First-principles data

Within r2SCANh, NaBeP in P4/nmm is found to have a computed lowest direct bandgap of 2.519 eV.
Within PBEsol, ZrMo2O8 in C2/c, No. 15 (-0.75% uniaxial strain along [001]) is found to have a frequency of the lowest Γ-point optical mode (negative values denote imaginary frequencies) of 62.99 cm-1, an average ε_∞ of 4.972 and a zero-frequency electronic refractive index (directional average) of 2.230.
Within PBEsol, GeSi6C7 in R3m is found to have a zero-frequency electronic refractive index (directional average) of 2.699 and a birefringence Δn (n_e − n_o) of 0.050.
Mg4RhCu in I422, No. 97 (+2.25% shear strain between [110] and [001]) was studied in r2SCAN, where its frequency of the lowest Γ-point optical mode (negative values denote imaginary frequencies) equals 98.87 cm-1.
FeSi2 in Fmmm was studied in PBEsol, where its magnetic moment equals 0.00 Bohr magnetons per atom.
Within PBEsol, SrGa2Ge2O8 in P-3 is found to have a conduction-band effective mass of 0.39 m0.
HfV3P2 in I4mm, No. 107 was studied in HSE06 (remark: without LO-TO splitting), where its highest-frequency Γ mode without LO–TO splitting equals 445 cm-1.
AlHF2 in C2/c, No. 15 was studied in PBEsol, where its average volume per atom equals 10.5 Å3/atom.
SnSi7 in I-42m, No. 121 (at 4 GPa) was studied in GFN1-xTB (tight binding), where its average volume per atom equals 22.0 Å3/atom.
P3S3O2 in I4/mmm, No. 139 was studied in rVV10 (remark: doubtful: differences from other cells or methods may come from unequal k-meshes, smearings or other settings; without LO-TO splitting), where its highest-frequency Γ mode without LO–TO splitting equals 534 cm-1.
Ru4Hf3Si in Im-3m, No. 229 was studied in r2SCAN, where its bulk elastic modulus equals 226 GPa.
scheelite-type AgReO4 was studied in PBEsol, where its elastic stiffness constant C33 equals 72.87 GPa, its elastic stiffness constant C44 equals 8.40 GPa, its polycrystalline Poisson's ratio ν (Hill average) equals 0.400, its longitudinal sound speed in the polycrystalline material equals 2.916 km s⁻¹, its v_t (polycrystal) equals 1.193 km s⁻¹ and its Debye characteristic temperature from elastic data equals 169.0 K.
BaSr3Cu4Sb4 in C2/m, No. 12 was studied in SevenNet-l3i5 (machine-learned potential), where its G_VRH equals 20.97 GPa, its Young's modulus (Voigt–Reuss–Hill average) equals 54.62 GPa, its highest phonon frequency at q = 0 for the cell used in the calculation equals 150.7 cm-1, its ΔE_mix vs. P63/mmc BaCuSb and P63/mmc SrCuSb equals 1.220 meV per atom, its polycrystalline Poisson's ratio ν (Hill average) equals 0.302 and its longitudinal sound speed in the polycrystalline material equals 3.572 km s⁻¹.
Within PBEsol, Hf3SeS in Cmcm, No. 63 (remark: without LO-TO splitting) is found to have a highest-frequency Γ mode without LO–TO splitting of 296 cm-1.
scheelite ScVO4 (+1% biaxial strain in the (110) plane) was studied in TASK, where its computed electronic band gap equals 3.03 eV. When unstrained ScVO4 (I41/amd) is measured, the optical gap is 3.49 eV (77 K, lowest band of the luminescence excitation spectrum).
CsAuH3 in I4/mmm, No. 139 was studied in r2SCAN+D3(BJ), where its formation energy from the elements equals -0.26 eV/atom.